Simulation summary

scheelite scandium vanadate was studied in LDA, where its volume equals 9.9 Å³/atom. In experiments on ScVO4 (I41/amd), the volume is 11.79 Å³/atom (296 K, diffraction).
Within vdW-DF-cx, trigonal TiV3C2P2 [#156] is found to have a formation energy of -0.91 eV/atom.
Within r2SCAN, hexagonal V4AgAlC2 [#187] is found to have a resistivity at 300 K of 33.2 μΩ cm.
trigonal HfSn3S3Se5 [#156] was studied in LDA, where its electron effective mass equals 0.45 m_e.
Within HISS, NiAs-type niobium monosulfide (uniaxial strain ε = +1% along [1-100]) is found to have a lowest optical phonon at the zone centre (negative if imaginary) of 158.4 cm⁻¹.
Within MACE-MPA-0 (machine-learned potential), tetragonal ZrV2Al2 [#127] is found to have an elastic constant C44 of 75.97 GPa, a Poisson's ratio (Hill average) of 0.351, a longitudinal speed of sound in a polycrystal of 6.092 km/s, a transverse speed of sound in a polycrystal of 2.915 km/s and an elastic Debye temperature of 383.8 K.
tetragonal In2B2P3As [#115] was studied in HSE12s, where its volume equals 18.2 Å³/atom.
Within HSE06, trigonal Mn3Co4Ge2 [#164] is found to have a theoretical band gap of 0.00 eV.
Within HSE06, orthorhombic PtAl3 [#63] (remark: doubtful: it includes the strain energy of another functional's geometry) is found to have a formation energy of -0.62 eV/atom.
Within vdW-DF-C09, tetragonal Zr4PtGa [#97] is found to have a volume of 19.8 Å³/atom.
orthorhombic LaIBr2 [#36] (uniaxial strain ε = +2% along [100]) was studied in r2SCAN+D3(BJ), where its longest distance from I to its first shell of neighbours equals 3.360 Å and its mean transverse strain equals -0.650 %.
MgBi2O6 [P42/mnm] (+2% uniaxial strain along [001]) was studied in N12, where its energy relative to the unstrained cell equals 3.151 meV/atom and its uniaxial stress, positive in tension equals 4.037 GPa.